DFT results

crystal; symmetry; system; lab value; theory; remark; result
EuSnNP; P3m1; -; -; DFT (PBE); doubtful; spin polarisation near the Fermi level 71.30 %
Ba2TiZrO6; P4/mmm; +2% uniaxial strain along [100]; unstrained Ba2TiZrO6 (alloy, Pm-3m): band gap 3.3 eV (diffuse reflectance); rev-vdW-DF2; -; calculated band gap 2.10 eV
Hf2Zr3O10; C2/m; +3% shear strain between [001] and [010]; -; DFT (r2SCAN); doubtful; hole mass (harmonic mean over directions) 0.712 m_e
spinel CdAl2S4; Fd-3m; -; -; DFT (PBEsol); -; "lowest optical phonon at the zone centre (negative if imaginary) 96.40 cm⁻¹; mean electronic relative permittivity 6.491; long-wavelength refractive index (mean over directions) 2.548; birefringence (extraordinary less ordinary index) 0.000"
arsenic triselenide; C2/m; -2% biaxial strain in the (100) plane; "As2Se3 (C2/m): a = 13.37, b = 3.73, c = 9.31 Å (powder, diffraction, on the paper's own axes); unstrained As2Se3 (amorphous, glass): density 4.64 g/cm³"; PBE+D3(BJ); -; "lattice constant a 13.41 Å; lattice constant b 3.673 Å; lattice constant c 9.095 Å; density 5.757 g/cm³; mean distance to the nearest neighbour 2.530 Å; shortest distance from Se to its first shell of neighbours 2.462 Å"
Cd6S5Se; P3m1; -; -; AM05; -; electron effective mass 0.10 electron masses
W3Mo3Co7; R3m; -; -; DFT (LDA); -; formation energy -0.12 eV per atom
zinc-blende SiGe; F-43m; -2.25% biaxial strain in the (001) plane, other dimensions held; Si0.5Ge0.5 (diamond-type random alloy, Fd-3m): highest zone-centre phonon 490 cm⁻¹ (film, 300 K, Raman scattering); DFT (PBE); without LO-TO splitting; highest zone-center phonon 418 cm⁻¹